Simulation summary

Within rev-vdW-DF2, a neutral As-on-Ge antisite (site 2 of 2) in Ge2SbAsTe5 in P3m1 (36-atom cell) is found to have an average outward breathing displacement of the defect's nearest neighbours of -0.022 angstrom and a maximum atomic displacement in the host lattice of 0.072 angstrom.
Within DFT (PBEsol), the MoGeSi (010) surface in P2_1/m (6.8 Å film) is found to have a mean density of states in a window of roughly ±0.2 eV centred on E_F of 0.373 states/eV per atom.
Within rev-vdW-DF2, a sheet of SnBiSbTe4 in R3m (1 layer) is found to have an IP of 5.24 eV.
Within DFT (r2SCAN), ferroelectric LiTaO3 in R3c is found to have a calculated widest band gap in the vicinity of the Fermi level of 4.250 eV and a calculated HOMO-LUMO gap of 4.250 eV. Experiment gives LiTaO3 (R3c) an optical gap of 4.7 eV (near-stoichiometric ferroelectric LiTaO3, UV-visible-NIR absorption).
The (110) surface of chalcopyrite BeSnAs2 in I-42d (15.8 Å film) was studied in PET-MAD-S 1.6 (machine-learned potential), where its surface energy per unit area equals 0.84 J/m^2.
Within DFT (PBE), a carbon-on-nitrogen substitution (C_N) in Sc3NTe3 in P-62m (1 in 4) (remark: doubtful: it includes the strain energy of another functional's geometry) is found to have a substitution energy E_sub of 3.37 eV.
Within PBE+D3(BJ), NbW3Se2S2Te4 in Pm is found to have a mean interatomic distance between selenium and its 3 nearest neighbouring atoms of 2.554 angstrom and a mean interatomic distance between sulfur and its 3 nearest neighbouring atoms of 2.424 angstrom.
Within MACE-MPA-0 (machine-learned potential), a neutral missing carbon atom (V_C) (next to 2 Nb and 4 Ta) in Ta3NbC3Si in Immm (32-atom cell, from the pure elements) is found to have a formation enthalpy of 0.76 eV.